When beta-GaNi is calculated with DFT-r2SCAN (remark: without LO-TO splitting), the ω_max(Γ) is 213 1/cm.
When Ge3Sn (P-3m1) is calculated with DFT-PBEsol (remark: without LO-TO splitting), the ω_max(Γ) is 274 1/cm.
We ran SevenNet-l3i5 (machine-learned potential) on MgTe2Zn (P3m1) (remark: without LO-TO splitting) and found that its ω_max(Γ) is 230 1/cm.
When Ga4SSeTe2 (P3m1) (under biaxial strain of +1.2% in the (0001) plane) is calculated with PBE+D3(BJ) (remark: without LO-TO splitting), the ω_max(Γ) is 290 1/cm.
We ran BLYP on Lu2CuGa8 (P4/mmm) (remark: without LO-TO splitting) and found that its ω_max(Γ) is 201 1/cm.
We ran MACE-MPA-0 (machine-learned potential) on HfO8SiZr2 (I-4) (remark: without LO-TO splitting) and found that its ω_max(Γ) is 773 1/cm.
We ran DFT-PBEsol on CaO6Sn2Sr (P4/mmm) (under an applied pressure of 12 GPa) (remark: without LO-TO splitting) and found that its ω_max(Γ) is 899 1/cm.
When In6Te7 (P2_1/m) is calculated with PET-OMAD-S (machine-learned potential) (remark: without LO-TO splitting), the ω_max(Γ) is 180 1/cm.
When BiGa (Fm-3m) is calculated with DFT-PBE (remark: without LO-TO splitting), the ω_max(Γ) is 105 1/cm.
We ran MACE-MPA-0+D3(BJ) (machine-learned potential) on BaO6SrZr2 (Fm-3m) (lattice parameters set to BaCaZr2O6 values) (remark: without LO-TO splitting) and found that its ω_max(Γ) is 818 1/cm.
We ran TPSS on beta-LiAl (Fd-3m) (remark: doubtful: the pseudopotential, basis or grid may have caused an error; without LO-TO splitting) and found that its ω_max(Γ) is 301 1/cm.
We ran DFT-r2SCAN on zincblende HgTe (ε_[001] = +1.6%, uniaxial) (remark: without LO-TO splitting) and found that its ω_max(Γ) is 103 1/cm. When HgTe (zinc blende, F-43m) is measured, the highest zone-centre phonon is 116 cm⁻¹ (film, 1.5 K, resonant Raman scattering).
When Cd2SSe (P-4m2) is calculated with DFT-PBEsol (remark: without LO-TO splitting), the ω_max(Γ) is 251 1/cm.
We ran DFT (LDA) on AlAsIn2Sb2 (P3m1) (remark: without LO-TO splitting) and found that its ω_max(Γ) is 319 1/cm.
When B2 MgAg (Pm-3m) is calculated with r²SCAN+D4 (remark: without LO-TO splitting), the ω_max(Γ) is 212 1/cm.
When INNa2 (P-6m2) is calculated with PET-MAD-S 1.6 (machine-learned potential) (remark: without LO-TO splitting), the ω_max(Γ) is 1458 1/cm.
When BGe2Ta (P3m1) is calculated with DFT-PBEsol (remark: without LO-TO splitting), the ω_max(Γ) is 555 1/cm.
We ran PET-OMat-S (machine-learned potential) on Al6As2PSb3 (P3m1) (under biaxial strain of +0.75% in the (0001) plane) (remark: without LO-TO splitting) and found that its ω_max(Γ) is 416 1/cm.
When InCu7O4 (C2/m) (-3% biaxial strain in the (001) plane, other dimensions held) is calculated with DFT-r2SCAN (remark: without LO-TO splitting), the ω_max(Γ) is 703 1/cm.
We ran DFT-PBE on AgFeC2O6 (R-3) (-3% uniaxial strain along [0001], other dimensions held) (remark: not the ground state; without LO-TO splitting) and found that its ω_max(Γ) is 1334 1/cm.
When CoPdPt (P3m1) is calculated with PET-OMat-S (machine-learned potential) (remark: without LO-TO splitting), the ω_max(Γ) is 242 1/cm.
When Pb2ZrTiO6 (Pmm2) is calculated with DFT-PBE (remark: without LO-TO splitting), the ω_max(Γ) is 718 1/cm.
We ran DFT-PBEsol on TiMo (Cmmm) (remark: without LO-TO splitting) and found that its ω_max(Γ) is 236 1/cm.
We ran WC on OPtS (P4/nmm) (lattice parameters set to ZrOS values) (remark: without LO-TO splitting) and found that its ω_max(Γ) is 393 1/cm.
We ran MACE-MPA-0 (machine-learned potential) on Cr2MnTe4 (C2/m) (remark: without LO-TO splitting) and found that its ω_max(Γ) is 200 1/cm.
We ran DFT-PBE on Heusler GeLiPd2 (remark: without LO-TO splitting) and found that its ω_max(Γ) is 382 1/cm.
We ran CHGNet 0.3.0 (machine-learned potential) on O5SiW (Pm) (remark: without LO-TO splitting) and found that its ω_max(Γ) is 988 1/cm.
We ran PET-OMat-S (machine-learned potential) on V2O5 (R-3m) (remark: without LO-TO splitting) and found that its ω_max(Γ) is 1023 1/cm. In experiments on V2O5 (Pmmn), the highest zone-centre phonon is 992 cm⁻¹ (Raman spectroscopy).
We ran DFT (LDA) on rocksalt NSc (Fm-3m) (remark: without LO-TO splitting) and found that its ω_max(Γ) is 315 1/cm. As measured, NSc (Fm-3m) has a highest zone-centre phonon of 340.7 cm⁻¹ (film, spectroscopic ellipsometry).
When Sn3Si5 (Pm) is calculated with PET-OMat-S (machine-learned potential) (remark: without LO-TO splitting), the ω_max(Γ) is 444 1/cm.
We ran DFT-PBEsol on InO3Sc (P6_3/mmc) (remark: without LO-TO splitting) and found that its ω_max(Γ) is 634 1/cm.
When BaO3Ti (Amm2) (+2% (010) biaxial strain, out-of-plane dimension fixed) is calculated with DFT-PBEsol (remark: without LO-TO splitting), the ω_max(Γ) is 542 1/cm. In the lab, unstrained BaO3Ti (Amm2) shows a highest zone-centre phonon of 532 cm⁻¹ (Raman scattering).